hybrid DFT (HSE06) predicts that Cr3ReFe2Al2 (Fmmm) has a V/N of 11.8 Å3/atom.
PET-OMat-S (machine-learned potential) predicts that CsGaNH (P3m1) has a G_Hill of 41.42 GPa, a Young's modulus (Voigt–Reuss–Hill average) of 100.3 GPa, an elastic constant C11 of 145.9 GPa, an elastic constant C12 of 40.33 GPa, an elastic constant C13 of 15.39 GPa and an elastic constant C33 of 101.8 GPa.
SevenNet-l3i5 (machine-learned potential) gives ScZnGaAl (Pmmm) a formation energy from the elements of -0.48 eV/atom.
DFT-PBEsol gives CsRbK2Se2 (P4mm) a minimum optical phonon frequency ω_min at the Γ point (imaginary modes negative) of 35.71 1/cm, a mean high-frequency relative permittivity of 3.836, a direction-averaged n(0) of 1.958 and a birefringence (ne − no) of 0.041.
In experiments on InSb (F-43m) at ambient pressure, the volume is 34.12 Å³/atom (diffraction). DFT (r2SCAN) predicts that zinc-blende InSb (F-43m) (at 2 GPa) has a V/N of 33.8 Å3/atom.
r2SCAN+D3(BJ)-ATM predicts that Cd5SSe4 (I-4m2) has a V/N of 27.8 Å3/atom.
WC predicts that LaAgZn2 (R-3m) has a calculated bandgap energy of 0.00 eV.
PET-OMat-S (machine-learned potential) predicts that HgZn4Te5 (R3m) has a G_Hill of 18.27 GPa, a Young's modulus (Voigt–Reuss–Hill average) of 47.55 GPa, an elastic constant C11 of 68.34 GPa, an elastic constant C12 of 27.48 GPa, an elastic constant C13 of 22.84 GPa and an elastic constant C33 of 75.61 GPa.
PET-OMAD-S (machine-learned potential) gives Li2HgSiSe4 (I-42m) (remark: without LO-TO splitting) a maximum zone-center phonon frequency (no LO-TO splitting) of 433 1/cm.
DFT-PBEsol gives Au2CdGeS3Se (Cm) (remark: doubtful: the gap is so narrow that the bands may be inverted) an electron band mass of 0.23 mₑ.
DFT (r2SCAN) predicts that CdAl2GeN4 (I-42m) (same cell size and shape as ZnAl2GeN4) has a nearest-neighbor distance averaged over all atoms of 1.880 angstrom and a mean distance between the cadmium site and the 4 closest atoms of 2.150 angstrom.
DFT-PBEsol predicts that TaMnIrNi (Pmmm) has a VRH Poisson's ratio of 0.268, a polycrystalline P-wave velocity of 5.144 km/s, a polycrystalline shear wave velocity of 2.897 km/s and a Debye temperature (elastic) of 406.6 K.
DFT (r2SCAN) gives YPt4CuGa2 (P4/mmm) (same cell size and shape as YRh4CuGa2) a nearest-neighbor distance averaged over all atoms of 2.633 angstrom and a mean distance between the platinum site and the 13 closest atoms of 2.809 angstrom.
hybrid DFT (HSE06) gives MnRh2Ti (Fm-3m) a calculated bandgap energy of 0.00 eV.
PET-OMAD-S (machine-learned potential) gives Cd4Hg2S3Te3 (Cm) a bulk modulus B of 47 GPa.
DFT-PBEsol predicts that LiBaBi (P63/mmc) has a hole conductivity effective mass (directional harmonic mean) of 0.112 mₑ, a G_Hill of 23.01 GPa, a Young's modulus (Voigt–Reuss–Hill average) of 54.90 GPa, an elastic constant C11 of 66.70 GPa and an elastic constant C12 of 12.06 GPa.
DFT-PBEsol predicts that La6Cd3In (Pmm2) has a mass density of 7.084 g/cc, a nearest-neighbor distance averaged over all atoms of 3.085 angstrom, a lattice parameter along the a axis of 5.179 angstrom, a unit cell dimension b of 7.823 angstrom, a c lattice constant of 7.437 angstrom and a mean distance between the cadmium site and the 9 closest atoms of 3.304 angstrom.
hybrid DFT (HSE06) gives Cs2HfSe3 (Cmcm) a formation energy from the elements of -1.54 eV/atom.
PET-MAD-S 1.6 (machine-learned potential) gives La3AgAl3Ge2 (P-62m) a G_Hill of 26.28 GPa, a Young's modulus (Voigt–Reuss–Hill average) of 69.62 GPa, an elastic constant C11 of 78.62 GPa, an elastic constant C12 of 53.46 GPa, an elastic constant C13 of 52.65 GPa and an elastic constant C33 of 137.6 GPa.
MACE-MPA-0 (machine-learned potential) predicts that RuAuZn2 (P4/mmm) has an elastic constant C44 of 82.67 GPa, a VRH Poisson's ratio of 0.321, a polycrystalline P-wave velocity of 4.263 km/s, a polycrystalline shear wave velocity of 2.189 km/s and a Debye temperature (elastic) of 297.8 K.
optB88-vdW predicts that SrHN (Cmcm) has a V/N of 14.9 Å3/atom.
MN15-L predicts that TiNbCuAl3 (R3m) has an electronic density of states near the Fermi level (within about 0.2 eV) of 0.564 states/eV per atom.
BEEF-vdW predicts that Ru3AlNi2 (P3m1) has an electronic density of states near the Fermi level (within about 0.2 eV) of 0.881 states/eV per atom.
DFT-PBEsol gives Fe3Pb (P63/mmc) a magnetic moment of 1.77 μB/atom.